Simulation summary

DFT (PBE) gives YScMgO4 (Aem2) (under an applied pressure of 6 GPa) a lattice parameter a of 5.422 angstrom, a unit-cell parameter b of 5.345 angstrom, a c-axis lattice parameter of 11.19 angstrom, a density of 4.549 g/cm^3 and an average nearest-neighbor distance of 1.990 angstrom.
In experiments on MgGeN2 (Pna21), the band gap is 4.28 eV (film, optical transmittance). HSE06 hybrid DFT predicts that MgGeN2 (P3m1) (+1% biaxial (0001) strain at constant perpendicular cell length) has a calculated Eg^dir of 1.310 eV.
rev-vdW-DF2 predicts that ScLuO3 (R3m) (under uniaxial strain of +1.5% in the [0001] direction) has an energy difference ΔE with respect to the unstrained lattice of 1.791 meV/atom and a σ_uniaxial (tensile > 0) of 2.562 GPa.
When unstrained CuTi (P4/nmm) is measured, the volume is 14.22 Å³/atom (diffraction). PET-OMat-S (machine-learned potential) gives B11 CuTi ((100)-plane biaxial strain: +0.5%) a cell volume per atom of 14 Å^3/atom.
DFT (PBEsol) gives CsCl-type AlIr a Fermi velocity averaged over the Fermi surface of 3.984 10⁵ m/s, a Voigt–Reuss–Hill shear modulus of 97.73 GPa, a modulus of elasticity (Hill average) of 259.0 GPa, a second-order elastic constant C11 of 324.4 GPa, a second-order elastic constant C12 of 208.3 GPa and a second-order elastic constant C44 of 138.5 GPa.
GW (G0W0@PBE) gives ordered Ga0.25Al0.75P0.5As0.5 (Pm) ((001)-plane biaxial strain: +2%) a calculated energy gap of 2.0 eV.
DFT (PBE) gives L12 TaRh3 (Pm-3m) (remark: without LO-TO splitting) an ω_max(Γ) of 218 cm-1.
DFT (PBEsol) predicts that Bi3Ba4NaO (I4/mcm) (under uniaxial strain of +1% in the [001] direction) (remark: doubtful: the gap is so narrow that the bands may be inverted) has a directionally averaged hole effective mass (harmonic mean) of 0.563 mₑ.
DFT (PBEsol) gives CdZnSSe (P3m1) (on the lattice of HgZnSSe) an average nearest-neighbor distance of 2.453 angstrom and an average Cd-site bond length (4 nearest neighbors) of 2.572 angstrom.
DFT (PBE) predicts that Lu2ScMg9 (P-3m1) (on the lattice of Lu2ScTl9) has a DOS within ~0.4 eV of EF of 0.843 states/eV per atom.
PBE+D3(BJ) predicts that ordered Sn0.5Si0.5O2 (C2) ((010)-plane biaxial strain: -1.2%) (remark: doubtful) has a directionally averaged hole effective mass (harmonic mean) of 4.978 mₑ.
SCAN gives HgAgAsS3 (Cc) a directionally averaged hole effective mass (harmonic mean) of 1.158 mₑ.